DFT results

KRe₃O₂N₄ (space group Amm2, no. 38) | r²SCAN | crystal density: 7.97 g/cm3 | energy above the convex hull of competing phases: -7 meV per atom | E_coh per atom: 5.57 eV per atom
intermetallic BaAu₂Pb₂ (space group P4/nmm, no. 129), no spin | r²SCAN | volume per atom: 29 Å³ per atom
LaNbN₃ (lanthanum niobium nitride) (space group R3̄c, no. 167) | r²SCAN | volume per atom: 14 Å³ per atom
NaCrN₂ (sodium chromium nitride) (space group I4̄2d, no. 122) | r2SCAN+rVV10 | volume per atom: 13 Å³ per atom
Rb₃MnO₄ (rubidium manganese oxide) (space group P2₁/m, no. 11) | r2SCAN+U | E_form: -1.8 eV per atom
hexagonal Ni₂In | PBE | volume per atom: 14 Å³ per atom; vs measured: volume 12.97 Å³/atom (diffraction)
Na₃Al₃Sb₄ (sodium aluminum antimonide) (space group I4̄3d, no. 220) | r²SCAN | crystal density: 4.16 g/cm3 | energy above the convex hull of competing phases: 151 meV per atom | E_coh per atom: 2.68 eV per atom
RbSrAs (rubidium strontium arsenide) (space group P4/nmm, no. 129), start: HSE06 | derived from G₀W₀@HSE06 | G0W0 correction to the HSE06 band gap: 0.62 eV
intermetallic NaMgBi (space group P4/nmm, no. 129) | HSE06 | calculated minimum direct energy gap: 0.74 eV
intermetallic HfIr (space group Pnma, no. 62) | PBE | calculated band-gap energy: 0.0 eV
NaAgSnSe₂ (sodium silver tin selenide) (space group P3̄m1, no. 164) | HSEsol | magnetic moment per atom: 0.1 μB per atom
ordered Rb₀.₇₅K₁.₂₅O (space group P4̄3m, no. 215) | r²SCAN | r2SCAN electronic dielectric constant: 3.06
GeVO₃ (space group R3̄, no. 148) | r2SCAN+U | crystal density: 5.63 g/cm3 | energy above the convex hull of competing phases: 76 meV per atom
MnWO₄ (manganese tungsten oxide) (space group I4₁md, no. 109) | r²SCAN | crystal density: 7.30 g/cm3 | energy above the convex hull of competing phases: 90 meV per atom | E_coh per atom: 5.97 eV per atom; vs measured: MnWO4 (huebnerite, P2/c): density 7 g/cm³
Mn2MoO4 (space group C2/c) | r2SCAN+U | largest atom-resolved magnetic moment: 4.13 Bohr magnetons | saturation magnetisation μ_0M_s: 0.00 T | magnetic energy difference ΔE = E_other − EFM (lowest-energy other order): -51 meV per magnetic atom
RbCoCl₃ (rubidium cobalt chloride) (space group Pm3̄m, no. 221) | r²SCAN | magnetic moment per atom: 0.0 μB per atom